DFT results

| crystal | space group | system | experiment | method | result |
|---|---|---|---|---|---|
| BiAsO4 | I41/a | - | - | r2SCAN | theoretical smallest direct gap 3.517 eV |
| ScPb2TaO6 | Pmm2 | -1% uniaxial strain along [100] | - | PBE | theoretical smallest direct gap 2.813 eV |
| monoclinic YGa2N3 | Cm, no. 8 | - | - | PBE | theoretical smallest direct gap 1.349 eV |
| trigonal WMoS3Se | P3m1, no. 156 | (0001) biaxial strain, ε = -1.6% | - | PBEsol0 | theoretical smallest direct gap 2.595 eV |
| monoclinic GeSi2 | Cm, no. 8 | - | - | GFN1-xTB (tight binding) | theoretical smallest direct gap 0.473 eV |
| trigonal HfSnS3Se | P3m1, no. 156 | uniaxial strain ∥ [1-100]: +2.4%, transverse dimensions constant | - | HSE06 | theoretical smallest direct gap 2.127 eV |
| molybdenum trioxide (MoO3) | - | 2D form | - | HSE06@PBE | theoretical smallest direct gap 4.152 eV |
| cubic B4Sb3P | P-43m, no. 215 | - | - | r2SCAN | theoretical smallest direct gap 1.005 eV |
| tetragonal KLi2AuO2 | I4mm, no. 107 | - | - | GW (G₀W₀@PBEsol) | theoretical smallest direct gap 4.983 eV |
| monoclinic Bi3SbSeTe5 | Cm, no. 8 | - | - | PBE+D3 | theoretical smallest direct gap 0.500 eV |
| rhombohedral lanthanum gallate | - | - | LaGaO3 (Pnma): band gap 4.4 eV | HSE06@PBE | theoretical smallest direct gap 5.825 eV |
| gallium phosphide (GaP) | - | - | smallest direct gap 2.78 eV (298 K, at zone centre) | GW (G₀W₀@LDA) | theoretical smallest direct gap 2.646 eV |
| Si2GeN4 | P21/m | +2.4% biaxial strain in the (100) plane, other dimensions held | - | HSE06@PBE | theoretical smallest direct gap 4.814 eV |
| YScInN3 | C2/m | - | - | HSE06 | theoretical smallest direct gap 2.621 eV |
| 2H-CuGaO2 | P63/mmc | +3% biaxial strain in the (0001) plane, other dimensions held | unstrained CuGaO2 (Pna21): band gap 1.47 eV (powder, diffuse reflectance absorption edge) | HSEsol | theoretical smallest direct gap 3.430 eV |
| 4H-germanium carbide | - | (0001) biaxial strain, ε = -1% | - | GW (G₀W₀@PBE) | theoretical smallest direct gap 4.381 eV |
| monoclinic ordered Hf0.5Zr0.5O2 | P21/m, no. 11 | - | - | PBEsol | theoretical smallest direct gap 4.371 eV |
| LiBeAs | P63/mmc | - | - | revPBE | theoretical smallest direct gap 1.886 eV |
| rhombohedral Ga2AsBr | R3m, no. 160 | (0001) biaxial strain, ε = +0.5% | - | PBE+SOC | theoretical smallest direct gap 1.120 eV |
| ZrSi2N4 | R3m | +3.6% biaxial strain in the (0001) plane | - | GFN1-xTB (tight binding) | theoretical smallest direct gap 1.130 eV |
| rhombohedral PbB2GeO6 | R-3, no. 148 | (0001) biaxial strain, ε = -3% | - | HSE06@PBE | theoretical smallest direct gap 5.609 eV |
| Li2TaNbO6 | R3 | +1% biaxial strain in the (0001) plane | - | PBE | theoretical smallest direct gap 3.544 eV |
| monoclinic bismuth antimonate (BiSbO4) | P21/c, no. 14 | - | - | B3LYP | theoretical smallest direct gap 3.148 eV |
| cubic NaLaHfZrO6 | F-43m, no. 216 | cell parameters taken from NaLaHfTiO6 | - | r2SCAN | theoretical smallest direct gap 3.654 eV |
| monoclinic H2PbFe2As2O10 | C2/m, no. 12 | ferromagnetic (110) planes stacked antiferromagnetically | - | HSEsol | theoretical smallest direct gap 3.167 eV; largest spin moment on one atom 4.021 μB |
| gallium arsenide (GaAs) | - | +2% [111] uniaxial strain | unstrained GaAs (zincblende, F-43m): band gap 1.43 eV | PBE | theoretical smallest direct gap 0.326 eV |
| orthorhombic AlB3N4 | Pmm2, no. 25 | 4 GPa | - | PBEsol+D3(BJ) | theoretical smallest direct gap 2.460 eV |
| rhombohedral Zn2HfSnO6 | R3, no. 146 | - | - | HSE06@PBE | theoretical smallest direct gap 4.277 eV |
| MgCd2Se3 | I-4m2 | - | - | LDA | theoretical smallest direct gap 1.040 eV |
| monoclinic Ga2B3N3P2 | Cm, no. 8 | 15 GPa | - | GLLB-SC | theoretical smallest direct gap 2.432 eV |
| cubic germanium telluride | - | - | - | r2SCAN | theoretical smallest direct gap 0.213 eV |
| trigonal CuP2SbSe6 | P-31c, no. 163 | (11-20) biaxial strain, ε = -0.8% | - | PBE0 | theoretical smallest direct gap 2.102 eV |